DFT results

* triclinic Ag2Mo2O7: r2SCANh a-axis length 6.052 Å, length of lattice vector b 7.535 Å, unit-cell parameter c 7.683 Å, unit-cell parameter α 111.30 deg, lattice angle β 92.69 deg, unit-cell parameter γ 113.00 deg; vs expt.: a = 6.095, b = 7.501, c = 7.681 Å (single crystal, single-crystal XRD, on the paper's own axes)
* O3 Se1 Zn1 (Pbca, orthorhombic): BLYP a-axis length 7.265 Å, length of lattice vector b 11.723 Å, unit-cell parameter c 7.826 Å; vs expt.: a = 6.225, b = 11.976, c = 7.188 Å (diffraction, on the paper's own axes)
* Rb2CuCl4 (Cmce): BEEF-vdW a-axis length 16.006 Å, length of lattice vector b 7.384 Å, unit-cell parameter c 7.382 Å; vs expt.: a = 15.534, b = 7.197, c = 7.187 Å (diffraction, on the paper's own axes)
* Ni2ZrAl (Fm-3m): r2SCAN+D3 a-axis length 6.053 Å; vs expt.: a = 6.123 Å (Cu2MnAl type)